Calculated properties

HSE predicts that GeTa3C3Sn (space group Amm2) has an electronic density of states near the Fermi level (within about 0.2 eV) of 0.289 states/eV per atom.

HISS predicts that tetragonal SrNiSn2Ge (space group I4mm) has an electronic density of states near the Fermi level (within about 0.2 eV) of 0.238 states/eV per atom.

r²SCAN predicts that triclinic Cs2Ta2TeSSe4 (space group P1) (using the Cs2V2TeSSe4 cell parameters) has an electronic density of states near the Fermi level (within about 0.2 eV) of 0.197 states/eV per atom.

r²SCAN gives cubic trimanganese silicide (space group Fm-3m) (-1.2% strain applied along the [001] axis) an electronic density of states near the Fermi level (within about 0.2 eV) of 0.442 states/eV per atom, a ⟨vF⟩ of 2.879 10⁵ m/s, a spin polarisation in the vicinity of the Fermi level of -90.08 % and a maximum atom-resolved spin moment of 1.649 Bohr magnetons. As measured, unstrained Mn3Si (DO3, Fm-3m) has an ordered moment of 1.72 μB (for Mn, B site).

optB88-vdW gives orthorhombic Ag2AsS3 (space group Imm2) an electronic density of states near the Fermi level (within about 0.2 eV) of 0.516 states/eV per atom.

r2SCAN+rVV10 gives tetragonal vanadium diantimonide (space group I4/mcm) an electronic density of states near the Fermi level (within about 0.2 eV) of 0.704 states/eV per atom.

HSE03 gives tetragonal NbSiAs (space group P4/nmm) an electronic density of states near the Fermi level (within about 0.2 eV) of 0.206 states/eV per atom.

rMS-RPBEl predicts that trigonal RuPt3Ni2 (space group P3m1) (using the RuCo3Ni2 cell parameters) has an electronic density of states near the Fermi level (within about 0.2 eV) of 1.000 states/eV per atom, a spin polarisation in the vicinity of the Fermi level of -24.84 % and a maximum atom-resolved spin moment of 0.787 Bohr magnetons.

DFT-LDA gives monoclinic AgAl3 (space group P21/m) an electronic density of states near the Fermi level (within about 0.2 eV) of 0.345 states/eV per atom.

GGA-PBEsol predicts that cubic LiPd2Sn (space group Fm-3m) has an electronic density of states near the Fermi level (within about 0.2 eV) of 0.398 states/eV per atom and a ⟨vF⟩ of 8.644 10⁵ m/s.

optB88-vdW gives Cr2Mn3Al (space group P4/mmm) (at 10 GPa) an electronic density of states near the Fermi level (within about 0.2 eV) of 0.645 states/eV per atom.

GGA-PBEsol gives tetragonal AuIn2 (space group P4/mmm) (using the PdIn2 cell parameters) an electronic density of states near the Fermi level (within about 0.2 eV) of 0.273 states/eV per atom, a direction-averaged Drude plasma frequency of 6.858 eV, an in-plane Drude plasma frequency of 7.310 eV, a c-axis Drude plasma frequency of 5.848 eV, a directionally averaged resistivity–mean free path product of 12.99 10⁻¹⁶ Ω m² and a basal-plane resistivity scaling figure of merit (ρ0λ) of 11.74 10⁻¹⁶ Ω m².

MGGAC gives rhombohedral In2Al3P5 (space group R-3m) an electronic density of states near the Fermi level (within about 0.2 eV) of 0.323 states/eV per atom.

HSE gives hexagonal MgGa (space group P-6m2) an electronic density of states near the Fermi level (within about 0.2 eV) of 0.323 states/eV per atom and a ⟨vF⟩ of 13.51 10⁵ m/s.

rev-vdW-DF2 predicts that trigonal Sn3SSe3Te2 (space group P3m1) has an electronic density of states near the Fermi level (within about 0.2 eV) of 0.353 states/eV per atom.

GGA-PBEsol gives tetragonal BaMn2SbAs (space group I4mm) (remark: not the ground state) an electronic density of states near the Fermi level (within about 0.2 eV) of 0.689 states/eV per atom, a spin polarisation in the vicinity of the Fermi level of -16.96 %, an arithmetic mean of the Voigt and Reuss shear moduli of 39.45 GPa, an E_Hill of 99.82 GPa, an elastic stiffness constant C11 of 114.6 GPa and an elastic stiffness constant C12 of 55.02 GPa.

rev-vdW-DF2 predicts that cubic boron monosulfide (space group Fm-3m) has an electronic density of states near the Fermi level (within about 0.2 eV) of 0.277 states/eV per atom, a ⟨vF⟩ of 13.01 10⁵ m/s and a ΔE (vs. R3m phase) of 1122 meV/atom.

rMS-RPBEl predicts that YCr2Ga2C (space group P4/mmm) has an electronic density of states near the Fermi level (within about 0.2 eV) of 0.338 states/eV per atom, a spin polarisation in the vicinity of the Fermi level of -10.96 % and a maximum atom-resolved spin moment of 1.771 Bohr magnetons.

WC predicts that tetragonal NiAu2Zn3 (space group P4/mmm) has an electronic density of states near the Fermi level (within about 0.2 eV) of 0.355 states/eV per atom.

optB88-vdW+U gives tetragonal RuWO5 (space group I4mm) an electronic density of states near the Fermi level (within about 0.2 eV) of 0.584 states/eV per atom, a spin polarisation in the vicinity of the Fermi level of -9.82 % and a maximum atom-resolved spin moment of 0.594 Bohr magnetons.

GGA-PBEsol gives cubic Li2RuIn (space group F-43m) an electronic density of states near the Fermi level (within about 0.2 eV) of 0.528 states/eV per atom, a ⟨vF⟩ of 4.326 10⁵ m/s, an arithmetic mean of the Voigt and Reuss shear moduli of 28.75 GPa, an E_Hill of 77.21 GPa, an elastic stiffness constant C11 of 96.35 GPa and an elastic stiffness constant C12 of 74.60 GPa.

r²SCAN gives orthorhombic CaRhZn (space group Imma) an electronic density of states near the Fermi level (within about 0.2 eV) of 0.457 states/eV per atom, a direction-averaged Drude plasma frequency of 3.864 eV and a directionally averaged resistivity–mean free path product of 16.60 10⁻¹⁶ Ω m².

DFT-LDA predicts that trigonal Pd2Ga2Al (space group P-3m1) has an electronic density of states near the Fermi level (within about 0.2 eV) of 0.235 states/eV per atom.

GGA-PBEsol gives half-Heusler MgCuSb (space group F-43m) an electronic density of states near the Fermi level (within about 0.2 eV) of 0.143 states/eV per atom.

optB86b-vdW predicts that HfZr2 (space group I4/mmm) has an electronic density of states near the Fermi level (within about 0.2 eV) of 1.466 states/eV per atom and a ⟨vF⟩ of 3.894 10⁵ m/s.

r2SCAN+SOC predicts that rhombohedral Zn3Al (space group R-3m) (remark: doubtful) has an electronic density of states near the Fermi level (within about 0.2 eV) of 0.249 states/eV per atom and a ⟨vF⟩ of 11.94 10⁵ m/s.

r2SCAN+rVV10 predicts that L12 Fe3Ga (space group Pm-3m) (+3% shear strain between [001] and [110]) has an electronic density of states near the Fermi level (within about 0.2 eV) of 0.397 states/eV per atom, a ⟨vF⟩ of 3.521 10⁵ m/s, a spin polarisation in the vicinity of the Fermi level of -45.38 %, a maximum atom-resolved spin moment of 2.545 Bohr magnetons, an energy difference ΔE with respect to the unstrained lattice of 4.561 meV/atom and a tangential stress of 4.084 GPa. As measured, unstrained Fe3Ga (Fm-3m) has an ordered moment of 1.7 μB (for Fe).

HSE gives trigonal AuPd2Sn (space group P3m1) an electronic density of states near the Fermi level (within about 0.2 eV) of 0.347 states/eV per atom and a ⟨vF⟩ of 6.468 10⁵ m/s.

r²SCAN gives Re3Si4 (space group I4/mmm) (at 16 GPa) an electronic density of states near the Fermi level (within about 0.2 eV) of 0.353 states/eV per atom.

PBEsol+SOC gives tetragonal Ba2Cu2CoO2Se2 (space group I4/mmm) an electronic density of states near the Fermi level (within about 0.2 eV) of 0.555 states/eV per atom, a maximum atom-resolved spin moment of 1.975 Bohr magnetons and a maximum absolute local orbital moment of 0.141 Bohr magnetons.

BLYP predicts that tetragonal BaPtZn2Ge (space group I4mm) has an electronic density of states near the Fermi level (within about 0.2 eV) of 0.454 states/eV per atom.

r²SCAN gives monoclinic Ga4N2PSb (space group Cm) an electronic density of states near the Fermi level (within about 0.2 eV) of 0.239 states/eV per atom.